BaZrF$_6$ (space group Fm-3m, no. 225) by HSE06 → average volume per atom 24.4 Å3/atom [experiment: BaZrF6 (Cmme): volume = 15.02 Å³/atom (293 K, diffraction)]